Computed values

Experiment gives unstrained WCo3 (P63/mmc) a volume of 11.69 Å³/atom (diffraction). When D019 WCo3 (P63/mmc) (+1.5% biaxial strain in the (10-10) plane) is calculated with EAM (force field), the mean atomic volume is 12.2 Å3/atom.

We ran r2SCAN on Pt$_2$AuZn (Pmm2) and found that its mean atomic volume is 15.4 Å3/atom.

When ordered Hg$_{0.25}$Zn$_{0.75}$S$_{0.25}$Te$_{0.75}$ (R3m) is calculated with r²SCAN+SOC, the mean atomic volume is 27.8 Å3/atom.

We ran BEEF-vdW on BaCF (C2/m) and found that its mean atomic volume is 22.4 Å3/atom.

We ran r2SCAN on SrGe$_2$Te$_3$ (P$\bar{3}$m1) and found that its mean atomic volume is 30.4 Å3/atom.

We ran PBEsol on W$_3$Li$_2$ (I4/mmm) and found that its mean atomic volume is 15.5 Å3/atom.

When ordered KNa$_{0.75}$Li$_{0.25}$S$_{0.5}$Se$_{0.5}$ (Fmm2) is calculated with LDA, the mean atomic volume is 24.4 Å3/atom.

We ran LDA on Ca$_2$Co$_2$BSi (Immm) (-3% biaxial strain in the (100) plane) and found that its mean atomic volume is 16.3 Å3/atom.

When GeSiC2 (R3m) (-0.5% uniaxial strain along [0001]) is calculated with r2SCAN, the mean atomic volume is 11.6 Å3/atom.

We ran PET-OMat-S (machine-learned potential) on TiIrRuAl$_6$ (P4mm) and found that its mean atomic volume is 18.0 Å3/atom.

When CuBiSe$_2$ (R3m) is calculated with optB88-vdW, the mean atomic volume is 27.8 Å3/atom.

When Ti$_4$Cr (I4/m) is calculated with BLYP, the mean atomic volume is 16.5 Å3/atom.

We ran optB88-vdW on La$_2$S$_2$Se (Immm) and found that its mean atomic volume is 33.6 Å3/atom.

We ran MACE-MPA-0 (machine-learned potential) on Ti$_2$MoSn (Ama2) and found that its mean atomic volume is 17.1 Å3/atom.

We ran r2SCAN on ordered Hg$_{0.5}$Mg$_{0.5}$Se$_{0.75}$Te$_{0.25}$ (P$\bar{4}$m2) (-1.6% biaxial strain in the (100) plane) and found that its mean atomic volume is 28.8 Å3/atom.

We ran r2SCAN on Zr2Cd (I4/mmm) and found that its mean atomic volume is 22.3 Å3/atom.